First-principles data

L12 Cu<sub>3</sub>Ag in #221, under biaxial strain of +1% in the (001) plane
functional: TPSS
average volume per atom: 13.0 Å³/atom

AuCo2Sn in P-6m2, spins alternating (0001) planes
functional: PBEsol
average volume per atom: 15.9 Å³/atom

zinc-blende indium phosphide in #216
functional: PBE
average volume per atom: 26.3 Å³/atom
observed: volume 25.03 Å³/atom (diffraction)

tetragonal GeSi<sub>9</sub> in #119, ε_[100] = -0.8%, uniaxial
functional: PBEsol
average volume per atom: 20.2 Å³/atom

rhombohedral CdZn<sub>3</sub>O<sub>4</sub> in #160, under biaxial strain of -1.5% in the (0001) plane
functional: PBEsol
average volume per atom: 12.6 Å³/atom

SnSiGe2 in R3m
functional: PET-OMAD-S (machine-learned potential)
average volume per atom: 24.7 Å³/atom

tetragonal MgMnSe<sub>2</sub> in #115
functional: SevenNet-l3i5 (machine-learned potential)
average volume per atom: 26.6 Å³/atom

trigonal Sn<sub>6</sub>C<sub>5</sub>Ge in #156, pressure: 2 GPa
functional: LDA
average volume per atom: 16.9 Å³/atom

tetragonal TiNiSi<sub>2</sub> in #123, under biaxial strain of -3% in the (001) plane
functional: LDA
average volume per atom: 11.7 Å³/atom

BaCd2S3 in Cmmm, at 1 GPa
functional: PBEsol
average volume per atom: 26.4 Å³/atom

CdCl2-type cadmium bromide
functional: r2SCAN+D3(BJ)
average volume per atom: 29.0 Å³/atom

tetragonal CuIn in #123, Cmmm starting structure
functional: PET-OMAD-S (machine-learned potential)
average volume per atom: 16.6 Å³/atom

tetragonal HfVN<sub>2</sub> in #123
functional: PBE
remark: doubtful
average volume per atom: 10.7 Å³/atom

tetragonal NaPb<sub>3</sub> in #123, under biaxial strain of -1.5% in the (110) plane
functional: SevenNet-0 (machine-learned potential)
average volume per atom: 29.9 Å³/atom
observed: unstrained NaPb3 (Pm-3m): volume 28.93 Å³/atom (diffraction)

orthorhombic CuLuF<sub>4</sub> in #65, pressure: 1 GPa
functional: PBEsol
average volume per atom: 14.4 Å³/atom

antifluorite magnesium stannide, pressure: 1.5 GPa
functional: PBE+D3(BJ)
average volume per atom: 24.4 Å³/atom
observed: Mg2Sn (Fm-3m) at ambient pressure: volume 25.80 Å³/atom (diffraction)

trigonal In<sub>3</sub>NPAs in #156, ε_[0001] = +0.75%, uniaxial
functional: PET-OMat-S (machine-learned potential)
average volume per atom: 23.8 Å³/atom

hexagonal ZrVN<sub>2</sub> in #187
functional: r2SCAN+rVV10
average volume per atom: 10.2 Å³/atom

tetragonal FeCoPtNi<sub>5</sub> in #123, ε_[110] = +1.2%, uniaxial
functional: EAM (force field)
average volume per atom: 11.3 Å³/atom

hexagonal Sc<sub>3</sub>AlN<sub>4</sub> in #187
functional: PBEsol
average volume per atom: 12.4 Å³/atom

trigonal Sn<sub>4</sub>Si<sub>4</sub>C<sub>5</sub>Ge<sub>3</sub> in #156, pressure: 1.5 GPa
functional: LDA
average volume per atom: 16.1 Å³/atom

orthorhombic hafnium silicate in #47, pressure: 5 GPa
functional: MACE-MPA-0 (machine-learned potential)
average volume per atom: 10.3 Å³/atom
observed: HfSiO4 (I41/amd) at ambient pressure: volume 10.73 Å³/atom (diffraction)

orthorhombic WMoGe<sub>2</sub>Si<sub>2</sub> in #38, under biaxial strain of -0.5% in the (001) plane
functional: PBE
average volume per atom: 14.4 Å³/atom

hexagonal germanium antimonide in #194
functional: LDA
average volume per atom: 23.5 Å³/atom